Calculated properties

Ti2Co3Pt3 (R-3m)
functional: PBEsol
V/N: 13.2 Å³/atom

Al₈PtCo₅ (P2/m)
functional: PET-OMat-S (machine-learned potential)
V/N: 13.4 Å³/atom

Fr2HgF2Cl2 (I4/mmm)
functional: r2SCAN+D3(BJ)-ATM
V/N: 28.6 Å³/atom

V₂NbTa₃N₃ (P1)
functional: rev-vdW-DF2
V/N: 12.5 Å³/atom

SiSe (Cmc2₁)
functional: vdW-DF-cx
V/N: 23.8 Å³/atom

In₂CS (R3̄m)
functional: r2SCAN
V/N: 16.9 Å³/atom

Al₁₀Cu₂PtAg₃ (Amm2)
functional: r2SCAN
V/N: 15.3 Å³/atom

K2Sb2STeSe2 (P1)
functional: PBEsol
V/N: 32.7 Å³/atom

ZnLiRuZr₃ (I4/mmm)
functional: HSE06
V/N: 18.0 Å³/atom

CoMn₈ (I4/mmm)
functional: PET-OMat-S (machine-learned potential)
remark: not the ground state
V/N: 11.1 Å³/atom

SnFeMn₂ (F4̄3m)
functional: PBEsol
remark: doubtful
V/N: 13.0 Å³/atom

RuTiHf₂ (P4/mmm)
functional: PBEsol
V/N: 17.8 Å³/atom

Zn₃Zr₂ (Fdd2)
functional: PBEsol
V/N: 17.2 Å³/atom

AgLiC₂ (P6̄m2)
functional: PET-OMAD-S (machine-learned potential)
V/N: 16.1 Å³/atom

PbCo₂Mn (Fm3̄m)
functional: PBEsol
V/N: 13.5 Å³/atom

CsKOs2F12 (R-3m)
functional: PBEsol
V/N: 17.0 Å³/atom

ZrSSe (Cm)
functional: rev-vdW-DF2
V/N: 23.9 Å³/atom

Cd₄Mg₂S₅Te (Cm)
functional: PET-OMAD-S (machine-learned potential)
V/N: 25.5 Å³/atom

Co₃Sc₂Si (P6₃/mmc)
functional: MACE-MPA-0 (machine-learned potential)
V/N: 13.5 Å³/atom
experiment: volume 13.96 Å³/atom (diffraction)

Ba3FeSn2O9 (P-3m1)
functional: HSE06
V/N: 13.5 Å³/atom

MoTi₃N₄ (C2/m)
functional: r2SCAN
V/N: 9.7 Å³/atom

LaPd3RhHg (R3m)
functional: revTPSS
V/N: 18.0 Å³/atom

Ti6NO (P-31c)
functional: r2SCAN
V/N: 13.6 Å³/atom

Au₄Ni₃La₂ (Fmmm)
functional: MACE-MPA-0 (machine-learned potential)
V/N: 18.8 Å³/atom

TlLaSeTe (R3m)
functional: HSE06
V/N: 35.3 Å³/atom

Ga₄AlMn₃Co₈ (Pm3̄m)
functional: PBEsol
V/N: 11.2 Å³/atom

Au₄Mg₅Ge (P4/mmm)
functional: MACE-MPA-0 (machine-learned potential)
V/N: 18.2 Å³/atom

LiCsTeCl₆ (P312)
functional: HSE06
V/N: 33.9 Å³/atom

GaAg₂Y₃ (C2/m)
functional: PET-OMAD-S (machine-learned potential)
V/N: 22.7 Å³/atom

SrAl2As2 (P63/mmc)
functional: r2SCAN+D3(BJ)-ATM
V/N: 24.5 Å³/atom

Ca₄SO₃Cl₄ (C2)
functional: HSE06+D3
V/N: 21.6 Å³/atom

zinc-blende SnC (F-43m)
functional: PBEsol
V/N: 15.9 Å³/atom